Simulation summary

At the r²SCAN+D3(BJ) level, CuAgIn$_2$Sb$_2$S$_8$ in No. 44 shows a DOS within ~0.4 eV of E$_F$ of 0.284 states/eV per atom and a formation energy referenced to the Imma phases of AgInSbS$_4$ and CuInSbS$_4$ of 5.086 meV/atom.
At the LAK level, MgRh$_3$B in No. 221 shows a DOS within ~0.4 eV of E$_F$ of 0.761 states/eV per atom.
According to WC, Zr2PdPtGe2 in Pmc21 has a DOS within ~0.4 eV of E$_F$ of 0.305 states/eV per atom.
According to N12, the (110) surface of La8AgCu2 in C2/m (5.0 Å film) has an E$_{vac}$ − E$_F$ of 2.4 eV.
According to MACE-MPA-0 (machine-learned potential), NbRuPt$_2$ in No. 123 has a formation energy per atom of -0.5 eV/atom.
According to optB86b-vdW, the (110) face of BaCaZn in No. 107 (t$_{film}$ = 13.6 Å) has a DOS within ~0.2 eV of E$_F$ of 1.027 states/eV per atom.
At the LDA level, the (11-20) surface of delta-Pd2Al3 in P-3m1 (6.3 Å film) (remark: doubtful: the k-mesh, or the interpolation on it, may be too coarse) shows a DOS within ~0.2 eV of E$_F$ of 0.475 states/eV per atom.
According to GGA-PBEsol, the (100) face of ScAu$_8$Ag$_2$ in No. 12 (t$_{film}$ = 21.4 Å) has a surface energy of 1.2 J/m^2.
At the MS-PBEl level, S substituting for Te (site 1 of 3) in Pt2Te3 in R-3m (16.7% S) shows a DOS within ~0.4 eV of E$_F$ of 0.325 states/eV per atom.
At the r²SCAN level, neutral H$_\text{i}$ in TaVSi in No. 189 (27-site supercell) shows a DOS within ~0.4 eV of E$_F$ of 0.464 states/eV per atom, a spin polarisation of the electronic states near the Fermi level of -38.15 %, a net μ$_{spin}$ per cell of 10.54 μB and a maximum spin magnetic moment on a single atom of 1.218 μB.
At the LDA level, neutral Va$_\text{Sb}$ (site 2 of 4) in ordered In$_{0.8}$Ga$_{0.2}$As$_{0.2}$Sb$_{0.8}$ in No. 160 (30-atom supercell, referenced to the pure elements) (remark: doubtful: it includes the strain energy of another functional's geometry) shows an E$_{form}$ of 2.5 eV.
According to r²SCAN, Al$_\text{Sn}$ (site 3 of 7) in Sn$_7$Ge$_3$Si$_4$ in No. 8 (1 out of 21) has an a-axis length of 7.359 Å, a cell length b of 4.245 Å, a lattice parameter c of 24.90 Å, a ⟨d$_{NN}$⟩ (dopant site, 4-fold coordination) of 2.577 Å and a relative change in volume per atom of -1.192 %.
According to r²SCAN, Ge substituting for Al in SrBi2Al2O7 in R32 (1 in 8) has a substitution energy of 5.0 eV.
According to LDA, a thin (001)-oriented layer of Y$_3$Cu$_2$Zn$_4$ (roughly 8 angstroms thick, using the ordered phase's crystallographic axes, outermost yttrium atoms replaced by scandium) has a DOS within ~0.2 eV of E$_F$ of 0.975 states/eV per atom.
At the r²SCAN+rVV10 level, the (100) face of Sn$_2$Si$_5$ in No. 12 (film thickness: 16.4 Å, termination: H) shows a surface energy γ relative to the bulk crystal and gas-phase H$_2$ of 0.502 J/m^2.
At the HSE06 level, the (010) surface of Cs2OsO2F4 in C2/m (12.6 Å film) shows a calculated electronic band gap of 2.8 eV.
At the LDA level, the (11$\bar{2}$0) face of Au$_2$GeSb in No. 166 (t$_{film}$ = 7.9 Å) shows an E$_{vac}$ − E$_F$ of 4.9 eV.
According to HSE06, ordered YAl$_{0.25}$Ga$_{0.75}$O$_3$ in No. 2 has a mean nearest-neighbour (NN) distance of aluminum for a coordination number of 6 of 1.927 Å.
At the MS0 level, NbPtGe in P-6m2 shows a DOS within ~0.4 eV of E$_F$ of 0.651 states/eV per atom.
At the GGA-PBEsol level, TiAgIn in No. 12 shows a polycrystalline longitudinal sound velocity of 4.418 km s⁻¹, a v$_t$ (polycrystal) of 2.238 km s⁻¹ and a θ$_D$ from the mean sound velocity of 284.9 K.
According to MACE-MPA-0 (machine-learned potential), HfO2 in P4/nbm has an average volume per atom of 11 A^3/atom. Experiment gives HfO2 (P21/c) a volume of 11.53 Å³/atom (diffraction).
At the r²SCAN+rVV10 level, Ag$_\text{Ni}$ (12-fold site) in TiNi$_5$Si in No. 123 (1 out of 20) shows a DOS within ~0.4 eV of E$_F$ of 0.512 states/eV per atom.
According to HSE03, the (10-10) surface of YCuPb in P63mc (3.9 Å film) has a calculated electronic band gap of 0.0 eV.
According to MVS, the (100) surface of LiInS2 in Pna21 (13.8 Å film) has a CBM depth below vacuum of 3.7 eV.
According to GGA-PBEsol, MgPbSe$_2$ in No. 160 (remark: without LO-TO splitting) has a highest optical phonon frequency at Γ of 237 1/cm.
According to PET-OMAD-S (machine-learned potential), neutral Al$_\text{i}$ in Hf$_2$AlN in No. 166 (28-atom supercell, referenced to the pure elements) has an E$_{form}$ of 1.9 eV.
At the PET-OMat-S (machine-learned potential) level, Ta$_4$V$_3$ in No. 12 shows an average volume per atom of 16 A^3/atom.
According to BEEF-vdW, the (110) surface of Zr3Co2Ga4 in C2/m (14.9 Å film) (remark: doubtful: it includes the strain energy of another functional's geometry) has a surface energy of 1.8 J/m^2.
At the HSE12s level, ordered ScSe$_{0.8}$S$_{0.2}$ in No. 71 shows a DOS within ~0.4 eV of E$_F$ of 0.498 states/eV per atom.
At the GGA-PBEsol level, BaBi$_3$ in No. 221 (remark: doubtful) shows a DOS within ~0.4 eV of E$_F$ of 0.541 states/eV per atom.
At the r²SCAN level, a neutral Ge interstitial in La2Ni3GaGe4 in P-4m2 (30-atom cell, from the pure elements) shows an E$_{form}$ of 2.5 eV.
At the r²SCAN level, Ni$_\text{Ge}$ in Sc$_3$GeTe$_2$ in No. 15 (1 out of 6) (remark: doubtful) shows a substitution energy of 2.1 eV.